## CsRbSnCl₆ (#216)
DFT-PBE results
crystallographic density Dx: 3.085 g/cm^3
average nearest-neighbour interatomic distance: 2.759 Å
lattice parameter a: 10.58 Å
d_avg (Cl site to first-shell neighbours): 2.477 Å

## VN (#194)
DFT-PBEsol results
crystallographic density Dx: 6.397 g/cm^3
average nearest-neighbour interatomic distance: 2.049 Å
lattice parameter a: 2.720 Å
unit-cell edge length c: 5.263 Å
⟨d⟩ from the V site to its 6 NNs: 2.049 Å
measured: VN (cubic, Fm-3m): density = 6.11 g/cm³

## K₂LiLuCl₆ (#166)
DFT-r2SCAN results
crystallographic density Dx: 2.956 g/cm^3
average nearest-neighbour interatomic distance: 2.697 Å
lattice parameter a: 7.145 Å
unit-cell edge length c: 36.05 Å
⟨d⟩ from the K site to its 12 NNs: 3.612 Å

## TaV₃C₄ (#65)
DFT-PBE results
crystallographic density Dx: 8.238 g/cm^3
average nearest-neighbour interatomic distance: 2.104 Å
lattice parameter a: 6.006 Å
lattice parameter b: 8.498 Å
unit-cell edge length c: 3.016 Å
⟨d⟩ from the V site to its 6 NNs: 2.113 Å

## AlGa2PAs2 (Imm2)
DFT-PBE results
crystallographic density Dx: 4.236 g/cm^3
average nearest-neighbour interatomic distance: 2.423 Å
lattice parameter a: 4.007 Å
lattice parameter b: 12.01 Å
unit-cell edge length c: 5.655 Å
⟨d⟩ from the Al site to its 4 NNs: 2.441 Å

## HfRhGe (P-62m)
DFT-PBEsol results
crystallographic density Dx: 12.24 g/cm^3
average nearest-neighbour interatomic distance: 2.594 Å
lattice parameter a: 6.540 Å
unit-cell edge length c: 3.891 Å
⟨d⟩ from the Hf site to its 11 NNs: 2.909 Å
measured: a = 6.591, c = 3.882 Å (X-ray powder diffraction)

## IrPt (#166)
DFT-PBEsol results
crystallographic density Dx: 22.12 g/cm^3
average nearest-neighbour interatomic distance: 2.729 Å
lattice parameter a: 2.750 Å
unit-cell edge length c: 13.31 Å
⟨d⟩ from the Ir site to its 12 NNs: 2.739 Å

## vacancy-ordered double perovskite Rb2SnCl6 (Fm-3m), +3% uniaxial strain along [110]
DFT-PBEsol results
crystallographic density Dx: 3.191 g/cm^3
average nearest-neighbour interatomic distance: 2.694 Å
d_min(Cl–first shell): 2.440 Å
longest Cl bond length in the first coordination shell: 2.450 Å
mean transverse strain ε_trans: -0.783 %

## SrFe2OS2 (Pmmn)
DFT-PBEsol results
crystallographic density Dx: 4.273 g/cm^3
average nearest-neighbour interatomic distance: 2.120 Å
lattice parameter a: 3.759 Å
lattice parameter b: 9.204 Å
unit-cell edge length c: 6.278 Å
⟨d⟩ from the Sr site to its 2 NNs: 2.439 Å
measured: a = 3.869 Å (10 K, neutron powder diffraction, on the paper's own axes)

## RuSe₂ (#164)
PBE+D3(BJ) results
crystallographic density Dx: 7.624 g/cm^3
average nearest-neighbour interatomic distance: 2.482 Å
lattice parameter a: 3.536 Å
unit-cell edge length c: 5.210 Å
minimum nearest-neighbour distance for Ru: 2.482 Å
measured: RuSe2 (pyrite, Pa-3): density = 8.25 g/cm³

## RhGe (#194)
DFT-PBE results
crystallographic density Dx: 8.985 g/cm^3
average nearest-neighbour interatomic distance: 2.534 Å
lattice parameter a: 3.663 Å
unit-cell edge length c: 5.584 Å
minimum nearest-neighbour distance for Rh: 2.534 Å
measured: RhGe (Pnma): density = 9.7 g/cm³ (experimental, not X-ray)

## SnHfS₂Te₂ (#6)
PBE+D3(BJ) results
crystallographic density Dx: 6.328 g/cm^3
average nearest-neighbour interatomic distance: 2.657 Å
lattice parameter a: 6.359 Å
lattice parameter b: 3.737 Å
unit-cell edge length c: 6.810 Å
β (conventional cell): 91.27 deg